Computed values

MACE-MPA-0 (machine-learned potential) run on monoclinic barium bismuth oxyborate in C2/m, (110)-oriented surface, d_slab = 9.5 Å finished: surface formation energy = 0.6 J m⁻²
v2-sregTM run on cubic La4PoTe3 in Pm-3m, neutral La monovacancy (V_La) (next to 6 Te), calculated in a cell of 32 atoms finished: D(E) averaged from about 0.4 eV below to about 0.4 eV above E_F = 0.656 states/eV per atom
MACE-MPA-0 (machine-learned potential) run on orthorhombic SiGe in Pmm2, P-on-Si substitution (P_Si) (site 3 of 5), 1 in every 16 substituted finished: substitution energy E_sub = -0.1 eV
r2SCAN+D3(BJ)-ATM run on tetragonal Nb2TiMoC4 in I-4m2, (100)-oriented surface, d_slab = 8.8 Å finished: D(E) averaged from about 0.2 eV below to about 0.2 eV above E_F = 0.450 states/eV per atom
HISS run on monoclinic Ga2SeTe2 in Cc finished: theoretical E_g^dir = 2.326 eV, hole effective mass (harmonic mean over directions) = 0.392 mₑ [measured: Ga2SeTe2 (defect zincblende, vacancies without long-range order, F-43m): band gap = 1.27 eV (optical transmission and reflectance)]
rMS-RPBEl run on tetragonal CuNi5Te8 in I-4m2, neutral Ni monovacancy (V_Ni) (4-fold site), calculated in a cell of 28 atoms finished: D(E) averaged from about 0.4 eV below to about 0.4 eV above E_F = 0.595 states/eV per atom
LDA run on MoO2Cl2 in Cc, sheet, 2 layers finished: ionization energy = 7.8 eV
r²SCAN run on tetragonal W2CoPt in I4/mmm, (100)-oriented surface, d_slab = 5.6 Å finished: surface formation energy = 3.4 J m⁻²